At the r²SCAN level, Hg2Cd2S3Se (No. 156) shows a mass density of 6.238 g/cm³, an average nearest-neighbor distance of 2.572 Å, a unit-cell edge length a of 4.226 Å, a lattice parameter c of 13.79 Å and an average Cd-site bond length (4 nearest neighbors) of 2.598 Å. At the PBEsol level, PtPdZn2 (No. 47) (biaxially strained by +2% in the (001) plane) shows a density of states at the Fermi level of 0.205 states/eV per atom, a ⟨vF⟩ of 10.88 10⁵ m/s, an energy relative to the unstrained structure of 9.944 meV/atom and a mean in-plane stress σ∥ (positive = tensile) of 5.819 GPa. At the WC level, NaAg2SbS4 (No. 121) shows a volume per atom of 25.1 Å^3/atom. At the MACE-MPA-0 (machine-learned potential) level, HfZr3S4O4 (No. 65) shows a volume per atom of 17.3 Å^3/atom. At the r²SCAN level, pyrochlore Y2Zr2O7 (biaxially strained by -1.6% in the (001) plane) shows a mass density of 5.549 g/cm³, an average nearest-neighbor distance of 2.121 Å, a minimum distance from O to its nearest neighbors of 2.069 Å, a maximum distance from O to its first-shell neighbors of 2.256 Å and an out-of-plane strain normal to (001) of 1.077 %. According to SevenNet-0 (machine-learned potential), GaSb has a volume per atom of 30.0 Å^3/atom. At the LDA (VWN) level, Mn2FeCo (P4/mmm) (-2% uniaxial strain along [001]) shows a density of states at the Fermi level of 1.104 states/eV per atom, a ⟨vF⟩ of 2.136 10⁵ m/s, a spin polarization around the Fermi energy of 69.32 % and a largest atomic spin magnetic moment of 2.093 Bohr magnetons. According to SCAN, cubic GeTiO3 has a CBM effective mass of 0.29 mₑ. According to PBE, L12 Ni3Fe (No. 221) has a volume per atom of 11.1 Å^3/atom. In the lab, Ni3Fe (Pm-3m) shows a volume of 11.14 Å³/atom (diffraction). According to PBE+D3(BJ), Hg2ZnTe3 (No. 5) has a mass density of 8.153 g/cm³, an average nearest-neighbor distance of 2.697 Å, a unit-cell edge length a of 7.442 Å, a lattice parameter b of 4.591 Å, a lattice parameter c of 10.14 Å and an angle between the a and c axes of the conventional cell of 92.62 deg. At the PBE+D3(BJ) level, TaMoS4 (No. 187) (at a pressure of 6 GPa) shows a unit-cell edge length a of 3.172 Å, a lattice parameter c of 11.42 Å, a mass density of 6.757 g/cm³, an average nearest-neighbor distance of 2.412 Å, a minimum distance from Mo to its nearest neighbors of 2.393 Å and a maximum distance from Mo to its first-shell neighbors of 2.393 Å. At the PBE+D3(BJ) level, In4Se3S (No. 156) shows a volume per atom of 28.9 Å^3/atom. At the PBE level, Ga3ScO6 (No. 8) (in the Ga3AlO6 lattice) shows an average nearest-neighbor distance of 1.861 Å and an average Sc-site bond length (6 nearest neighbors) of 2.068 Å. According to r²SCAN, CaZn2Sb2 (P-3m1) has a volume per atom of 25.6 Å^3/atom. Experimentally, it has a volume of 25.50 Å³/atom (diffraction). According to HSE06@PBE, Ge7Si5 (No. 146) has a theoretical energy gap of 0.82 eV. According to EAM (force field), TaWCo3Cu (No. 160) has a bulk modulus of 200 GPa. At the LAK level, Cs2AgSbBr6 (No. 225) (in the Cs2AgSbI6 lattice) shows a directional harmonic mean hole mass ⟨1/mh*⟩⁻¹ of 0.668 mₑ. At the PBE level, a sheet of InAsSTe2 (remark: doubtful) shows an ionization potential of 5.69 eV. According to SCAN, Zr2Ta3C5 (No. 166) (remark: doubtful: it includes the strain energy of another functional's geometry) has a formation energy of -0.80 eV per atom. According to SevenNet-0 (machine-learned potential), MgCu3O4 (No. 8) has a softest optical mode frequency at q = 0 (negative if unstable) of 57.64 cm-1. According to PET-MAD-S 1.6 (machine-learned potential), NbW3Ge2Si6 (No. 8) (remark: without LO-TO splitting) has a top zone-centre optical mode of 406 cm-1. At the LDA (VWN) level, MgSnO2 (P4mm) shows a theoretical energy gap of 1.59 eV. According to r²SCAN, CrC (P-6m2) (on the lattice of WC) has a total magnetic moment per atom of 0.79 μB/atom. At the PET-OMat-S (machine-learned potential) level, Zr4BNS2 (No. 164) shows an elastic modulus C44 of 120.2 GPa.